When rhombohedral Cr11O15Cl3 in R-3, #148 is calculated with r2SCAN+U+rVV10, the mean atomic volume is 10.9 Å³ per atom.
When monoclinic TaSbO5 in Cc, #9 is calculated with DFT-r2SCAN, the mean atomic volume is 11.8 Å³ per atom.
We ran DFT-r2SCAN on tetragonal HfZrRu4Si2 in P4/mmm, #123 and found that its mean atomic volume is 14.6 Å³ per atom.
When trigonal Li13InNb14O28 in P-3, #147 is calculated with DFT-r2SCAN, the mean atomic volume is 9.9 Å³ per atom.
When tetragonal Ba2SrTi2O7 in P4/nmm, #129 is calculated with DFT-r2SCAN, the mean atomic volume is 13.8 Å³ per atom.
We ran DFT-r2SCAN on tetragonal Ca9Pt2O9 in I4/mmm, #139 and found that its mean atomic volume is 14.2 Å³ per atom.
We ran DFT-r2SCAN on orthorhombic Pb2IrO4 in Pbam, #55 and found that its mean atomic volume is 16.5 Å³ per atom.
We ran DFT-r2SCAN on BaLa12Sn2MoO24 in P-1 and found that its mean atomic volume is 17.5 Å³ per atom.
In the lab, MgTa2O6 (P42/mnm) shows a volume of 11.38 Å³/atom (diffraction). When MgTa2O6 in Pbcn is calculated with DFT-r2SCAN, the mean atomic volume is 11.3 Å³ per atom.
When tetragonal Nb5Pd4Au6 in P4_2/n, #86 is calculated with DFT-r2SCAN, the mean atomic volume is 16.8 Å³ per atom.
We ran HSEsol on Zn16PbGe15Sb32 in P-4 and found that its mean atomic volume is 28.2 Å³ per atom.
As measured, HoS (Fm-3m) has a volume of 20.40 Å³/atom (diffraction). We ran DFT-HSE06 on cubic HoS in Fm-3m, #225 and found that its mean atomic volume is 20.4 Å³ per atom.
When cubic Ag2Ta2O7 in Fd-3m, #227 is calculated with DFT-r2SCAN, the mean atomic volume is 12.8 Å³ per atom.
We ran DFT-r2SCAN on La2TiN3 in C2/c and found that its mean atomic volume is 16.1 Å³ per atom.
When tetragonal Ni3Cu6Ag2Au2Al6 in I4/mmm, #139 is calculated with DFT-r2SCAN, the mean atomic volume is 13.2 Å³ per atom.
We ran DFT-r2SCAN on orthorhombic Ni3Rh2AgGa4Bi in Cmcm, #63 and found that its mean atomic volume is 14.6 Å³ per atom.
When rhombohedral Sn2Se3 in R-3m, #166 is calculated with r2SCAN+rVV10, the mean atomic volume is 27.0 Å³ per atom.
When orthorhombic Cs2PdAu2 in Cmce, #64 is calculated with r2SCAN+rVV10, the mean atomic volume is 29.6 Å³ per atom.
We ran DFT-r2SCAN on tetragonal Cu24Al7Sn in I4/mmm, #139 and found that its mean atomic volume is 12.3 Å³ per atom.
When Ba2CuH4Cl in Ama2 is calculated with DFT-r2SCAN, the mean atomic volume is 19.3 Å³ per atom.
We ran r2SCAN+rVV10 on trigonal MoHg7P13 in P-3, #147 and found that its mean atomic volume is 21.8 Å³ per atom.
We ran r2SCAN+U on triclinic LiCa7Fe8Te8O48 in P1, #1 and found that its mean atomic volume is 12.6 Å³ per atom.
We ran r2SCAN+rVV10 on orthorhombic TlAsO2 in Pbcm, #57 and found that its mean atomic volume is 18.0 Å³ per atom.
We ran DFT-r2SCAN on monoclinic Na5SiP3 in P2_1/c, #14 and found that its mean atomic volume is 20.9 Å³ per atom.